| Crystal | Space group | System | Method | Remark | Result | experiment |
|---|---|---|---|---|---|---|
| NbMo2 | P4/nmm | - | DFT-PBEsol | - | resistivity at 300 K 6.1 μΩ cm | - |
| Sc2FeRuIn2 | Amm2 | uniaxial strain ∥ [100]: +3.6% | hybrid DFT (HSE06) | doubtful: the k-points may have missed a band edge, or a crossing of bands | calculated band gap 0.75 eV | - |
| TiNb2GaC3 | R3m | - | DFT-PBEsol | - | density of states within about 0.2 eV of the Fermi level 0.633 states/eV per atom | - |
| AgGaCl3Br | P1 | - | HISS | - | calculated band gap 5.39 eV | - |
| Ba3Sr3As2PBr3 | Cm | +2.4% (010) biaxial strain | DFT-PBEsol | - | lowest optical phonon at the zone centre (negative if imaginary) 48.32 cm⁻¹ | - |
| Au3Cu | P4/mmm | - | DFT-PBEsol | - | formation energy -0.03 eV per atom | Au3Cu (phase not stated): formation enthalpy = -16.1 kJ/mol (298 K) |
| Ag2CdTiS2Te2 | Fmm2 | - | DFT-PBEsol | without LO-TO splitting | highest zone-center phonon frequency 396 cm⁻¹ | - |
| Au2AgPdIn2 | C2 | - | MACE-MPA-0 (machine-learned potential) | - | volume 18.8 Å³ per atom | - |
| SrYAu2Ga2 | P-3m1 | - | WC | - | density of states within about 0.2 eV of the Fermi level 0.530 states/eV per atom | - |
| Al5P2AsBi2 | I-4m2 | - | DFT-PBEsol | without LO-TO splitting | highest zone-center phonon frequency 402 cm⁻¹ | - |
| rock-salt titanium monocarbide | Fm-3m | uniaxial strain ∥ [001]: -1.5% | GFN1-xTB (tight binding) | - | volume 9.7 Å³ per atom | unstrained TiC (Fm-3m): volume = 10.13 Å³/atom (diffraction) |
| MgZn2SSe2 | Cmc21 | - | r2SCAN+SOC | - | hole mass (harmonic mean over directions) 0.456 m_e | - |